How well do first-principles methods describe HgI2 (Cmc21)?

Band gap
- experiment: 2.39 eV (β)
- calculated, DD-PBE0: 3.86 eV
- calculated, GW (G0W0 from PBE): 3.23 eV
- calculated, vdW-DF3-opt2: 1.58 eV
- calculated, rVV10: 1.42 eV
- calculated, HSE: 2.71 eV
- calculated, rev-vdW-DF2: 1.68 eV
- calculated, M11-L: 3.18 eV
- calculated, HSE06+D3: 2.61 eV
- calculated, DFT-LDA: 1.79 eV
- calculated, r2SCAN+D3(BJ): 2.20 eV
- calculated, r2SCAN+D4: 2.28 eV
- calculated, r2SCAN+rVV10: 2.18 eV
- calculated, HSE06@PBE: 2.83 eV

Volume
- experiment: 40.75 Å³/atom (diffraction)
- calculated, r2SCAN+D3(BJ): 40.29 Å³/atom
- calculated, rev-vdW-DF2: 39.46 Å³/atom
- calculated, HSE06+D3: 37.4 Å³/atom
- calculated, MACE-MPA-0+D3(BJ) (machine-learned potential): 38.82 Å³/atom
- calculated, rVV10: 39.31 Å³/atom
- calculated, vdW-DF3-opt2: 38.6 Å³/atom
- calculated, r2SCAN+rVV10: 39.24 Å³/atom
- calculated, r2SCAN+D4: 40.98 Å³/atom
- calculated, PET-OMat-S+D3(BJ) (machine-learned potential): 38.94 Å³/atom

Density
- experiment: 6.094 g/cm³ (β (yellow, orthorhombic))
- experiment: 6.09 g/cm³ (β, orthorhombic)
- calculated, vdW-DF3-opt2: 6.52 g/cm³
- calculated, r2SCAN+D3(BJ): 6.235 g/cm³
- calculated, HSE06+D3: 6.72 g/cm³
- calculated, rev-vdW-DF2: 6.37 g/cm³
- calculated, r2SCAN+D4: 6.14 g/cm³
- calculated, r2SCAN+rVV10: 6.41 g/cm³

Formation energy
- experiment: -102.9 kJ/mol, or -0.3555 eV/atom (formation enthalpy, yellow, 298 K)
- experiment: -24.55 kcal/mol, or -0.3549 eV/atom (formation enthalpy, yellow, 298 K)
- calculated, HSE06+D3: -0.343 eV/atom
- calculated, vdW-DF3-opt2: -0.239 eV/atom
- calculated, r2SCAN+D4: -0.348 eV/atom
- calculated, r2SCAN+rVV10: -0.332 eV/atom
- calculated, rev-vdW-DF2: -0.244 eV/atom